Computed values

Crystal	Space group	Method	Average volume per atom [A^3/atom]	expt.
tetragonal CsAuIBr2	I4/mmm, #139	r2SCAN+rVV10	36.0	-
KFe2N2	I4/mmm	r2SCAN meta-GGA	15.6	-
hexagonal NaMn6Ge6	P6/mmm, #191	DFT (PBE)	14.5	-
rhombohedral Li8GaGe	R-3m, #166	r2SCAN meta-GGA	16.0	-
cubic LuCu6O8Cl	Fm-3m, #225	r2SCAN meta-GGA	11.9	-
rock salt LiBr	Fm-3m, #225	r2SCAN meta-GGA	20.6	volume = 20.81 Å³/atom (diffraction)
double perovskite Ba2ZnReO6	-	r2SCAN meta-GGA	13.3	-
monoclinic NiPS	P2/c, #13	r2SCAN meta-GGA	15.6	NiPS (P213): volume = 14.16 Å³/atom (diffraction)
rhombohedral SmZn3N3	R3m, #160	r2SCAN meta-GGA	12.7	-
fluorite-type MnF2	-	r2SCAN+U+rVV10	11.4	MnF2 (P42/mnm): volume = 13.11 Å³/atom (diffraction)
cubic NaCl3	Pa-3, #205	r2SCAN meta-GGA	24.8	-
monoclinic Ag3W3O10	P2/m, #10	DFT (PBEsol)	13.4	-
orthorhombic Ba3Fe2O6	Imm2, #44	r2SCAN meta-GGA	15.6	-
rhombohedral Li3Mg5PbSb3	R3m, #160	r2SCAN+rVV10	24.7	-
tetragonal RbMn2AsPo	I4mm, #107	r2SCAN meta-GGA	28.9	-
orthorhombic BaCdAs	Cmcm, #63	r2SCAN meta-GGA	33.2	-
monoclinic BPO4	Pc, #7	r2SCAN meta-GGA	10.4	BPO4 (P3121): volume = 9.48 Å³/atom (diffraction)
monoclinic KSbS2	C2/c, #15	r2SCAN meta-GGA	29.8	-
orthorhombic RbRuO4	Pnma, #62	r2SCAN meta-GGA	17.9	-
hexagonal ZrNi2Be3	P6/mmm, #191	r2SCAN meta-GGA	11.2	-
cubic TlCaCl3	Pm-3m, #221	HSE06 hybrid DFT	31.1	-
monoclinic SrNiF5	C2/m, #12	r2SCAN+U	12.4	-
Ca2FeNbO6	R3	r2SCAN+U	11.9	-
NaY(CO3)2	R-3c	r2SCAN meta-GGA	12.0	-